cubic IrInP (space group F-43m, cubic) | DFT (r2SCAN) | volume: 18.6 Å³ per atom
orthorhombic VMnNi6 (space group Pmm2, orthorhombic) | PW91 (remark: doubtful: it includes the strain energy of another functional's geometry) | formation energy: -0.16 eV per atom
rock-salt CdO | DFT-PBEsol (remark: without LO-TO splitting) | highest zone-center phonon: 250 cm⁻¹; vs expt.: highest zone-centre phonon = 262 cm⁻¹ (rocksalt, infrared measurements)
RuNi3Si4 (space group R3) | SevenNet-0 (machine-learned potential) | shear modulus (Hill average): 34.19 GPa | Young's modulus (Hill average): 96.40 GPa | elastic constant C11: 219.2 GPa | elastic constant C12: 148.4 GPa | elastic constant C13: 158.1 GPa | elastic constant C33: 235.2 GPa
In2Ga2AlP5 (space group R3m) | PBE+D3 | electron effective mass: 0.09 electron masses
alpha-cristobalite GeO2 (space group P41212, tetragonal), +2% biaxial strain in the (001) plane, other dimensions held | optB88-vdW | computed band gap: 2.99 eV; vs expt.: unstrained GeO2 (rutile, P42/mnm): band gap = 4.68 eV (10 K, optical absorption)
15R-SiC, -1.2% biaxial strain in the (0001) plane | revTPSS | volume: 10.1 Å³ per atom; vs expt.: unstrained SiC (P3m1): volume = 10.35 Å³/atom (diffraction)
monoclinic SnC3O8 (space group C2, monoclinic) | hybrid DFT (HSE06) | computed smallest direct gap: 4.819 eV
HfZrSn2S8 (space group Pm), -1% biaxial strain in the (001) plane | PBE+D3(BJ) | hole mass (harmonic mean over directions): 0.586 m_e | energy relative to the unstrained cell: 1.317 meV/atom | mean in-plane stress, positive in tension: -0.956 GPa
LiZnP (space group F-43m) | MACE-MPA-0 (machine-learned potential) | lowest optical phonon at the zone centre (negative if imaginary): 221.4 cm⁻¹
ilmenite-type ZnTiO3 (space group R-3, rhombohedral), +0.8% uniaxial strain along [11-20] | DFT-PBE | lattice constant a: 5.118 Å | lattice constant c: 14.03 Å | density: 5.018 g/cm³ | mean distance to the nearest neighbour: 1.917 Å | shortest distance from Zn to its first shell of neighbours: 2.039 Å | longest distance from Zn to its first shell of neighbours: 2.287 Å; vs expt.: unstrained ZnTiO3 (R-3): a = 5.078, c = 13.924 Å (single crystal, single-crystal X-ray diffraction); unstrained ZnTiO3 (R-3): density = 5.12 g/cm³ (298 K)
trigonal Fe3Co2Pt (space group P-3m1, trigonal) | DFT-PBEsol | volume: 12.0 Å³ per atom
monoclinic Bi4OSe4Te (space group Cm, monoclinic) | MACE-MPA-0+D3(BJ) (machine-learned potential) (remark: without LO-TO splitting) | highest zone-center phonon: 348 cm⁻¹
andalusite (Al2SiO5) | PW91 | hole mass (harmonic mean over directions): 2.966 m_e
orthorhombic InAsO4 (space group Cmmm, orthorhombic) | MACE-MPA-0 (machine-learned potential) | shear modulus (Hill average): 82.72 GPa | Young's modulus (Hill average): 213.4 GPa | Poisson's ratio (Hill average): 0.290 | longitudinal speed of sound in a polycrystal: 6.775 km/s | transverse speed of sound in a polycrystal: 3.686 km/s | elastic Debye temperature: 541.8 K
monoclinic GaB5P6 (space group Cm, monoclinic), +0.75% biaxial strain in the (001) plane | DFT-PBE | longest distance from P to its first shell of neighbours: 2.257 Å | strain normal to the (001) plane: -0.119 %